Calculated properties

As measured, unstrained SiC (3-layer polytype, F-43m) has a highest zone-centre phonon of 795 cm⁻¹ (Raman).
Task: estimate the r2SCAN result for 27R-silicon carbide (uniaxial strain ε = -2% along [0001]) (remark: without LO-TO splitting).
Answer: top optical phonon 995 cm-1

Experimentally, GaAs (F-43m) has a highest zone-centre phonon of 267.5 cm⁻¹ (zone-centre TO phonon).
Q: What does AM05 give for tetragonal gallium arsenide (GaAs) (P4_2/mnm, #136) (remark: without LO-TO splitting)?
A: The top optical phonon is 278 cm-1.

Task: estimate the PBEsol result for trigonal LaTiBiO6 (P312, #149) (remark: without LO-TO splitting).
Answer: top optical phonon 630 cm-1

Q: What does CHGNet 0.3.0 (machine-learned potential) give for orthorhombic copper germanium sulfide (Cu2GeS3) (Imm2, #44) (+2.4% strain along the [001] axis, no transverse cell relaxation) (remark: without LO-TO splitting)?
A: The top optical phonon is 271 cm-1.

Task: estimate the r2SCAN result for tetragonal RuAu (P4/nmm, #129) (cell parameters taken from NiAu) (remark: without LO-TO splitting).
Answer: top optical phonon 297 cm-1

As measured, unstrained GaN (P63mc) has a highest zone-centre phonon of 692 cm⁻¹ (300 K, inelastic x-ray scattering).
Q: What does Tersoff (force field) give for gallium nitride (GaN) ((10-10) plane strained biaxially by +2%) (remark: without LO-TO splitting)?
A: The top optical phonon is 766 cm-1.

Q: What does HSE06+D3(BJ) give for TiSnPtS6 (R3) (+2.4% biaxial strain in the (0001) plane) (remark: without LO-TO splitting)?
A: The top optical phonon is 334 cm-1.

Q: What does r2SCAN give for tetragonal Li2BaTiO4 (I-42m, #121) (uniaxial strain ε = -0.75% along [001]) (remark: without LO-TO splitting)?
A: The top optical phonon is 725 cm-1.

Task: estimate the HSE06 result for HfPd3Au2 (Cmmm) (remark: without LO-TO splitting).
Answer: top optical phonon 172 cm-1

Q: What does HSE06 give for tetragonal CuAgIn4 (P4/mmm, #123) (cell parameters taken from AuAgIn4) (remark: without LO-TO splitting)?
A: The top optical phonon is 139 cm-1.

Task: estimate the PBEsol result for Ba2AuAs (Fm-3m) (remark: without LO-TO splitting).
Answer: top optical phonon 107 cm-1

Task: estimate the PBEsol result for hexagonal BaCdOSe (P6_3mc, #186) ((0001) plane strained biaxially by -0.75%) (remark: without LO-TO splitting).
Answer: top optical phonon 503 cm-1

Q: What does r2SCAN give for orthorhombic HfSnO4 (Pmn2_1, #31) (remark: without LO-TO splitting)?
A: The top optical phonon is 691 cm-1.

Q: What does SevenNet-l3i5 (machine-learned potential) give for monoclinic In2Al2P3Sb (Cm, #8) (remark: without LO-TO splitting)?
A: The top optical phonon is 405 cm-1.

Q: What does r2SCAN give for tetragonal LaY2In3 (P4/mmm, #123) (remark: without LO-TO splitting)?
A: The top optical phonon is 148 cm-1.

Q: What does PBEsol give for CdSiBi2 (I-42d) (remark: without LO-TO splitting)?
A: The top optical phonon is 295 cm-1.

Q: What does PBEsol give for monoclinic Sr2AgAuO4 (C2/m, #12) ((100) plane strained biaxially by -0.5%) (remark: without LO-TO splitting)?
A: The top optical phonon is 559 cm-1.

Q: What does PBEsol give for Mg2Rh (P-3m1) (remark: without LO-TO splitting)?
A: The top optical phonon is 371 cm-1.

Q: What does PBEsol give for PtZn2Ga (P63/mmc) (remark: without LO-TO splitting)?
A: The top optical phonon is 243 cm-1.

Task: estimate the PET-OMat-S (machine-learned potential) result for ReFeNi (P3m1) (remark: not the ground state; without LO-TO splitting).
Answer: top optical phonon 253 cm-1

Measurements on GaSe (epsilon (2H) layered polytype, P-6m2) find a highest zone-centre phonon of 307.1 cm⁻¹ (294 K, Raman scattering).
Task: estimate the r²SCAN+D3(BJ) result for GaSe (C2/m) (remark: without LO-TO splitting).
Answer: top optical phonon 313 cm-1

Q: What does PET-OMAD-S (machine-learned potential) give for rhombohedral BaPtZnIn (R3m, #160) (uniaxial strain ε = +0.75% along [0001]) (remark: without LO-TO splitting)?
A: The top optical phonon is 184 cm-1.

Task: estimate the PBEsol result for monoclinic silver plumbite (Ag2PbO2) (C2/c, #15) ((010) plane strained biaxially by -2.4%) (remark: without LO-TO splitting).
Answer: top optical phonon 509 cm-1

Q: What does PBEsol give for monoclinic Pb2Sn3HgS6 (Cm, #8) (remark: without LO-TO splitting)?
A: The top optical phonon is 258 cm-1.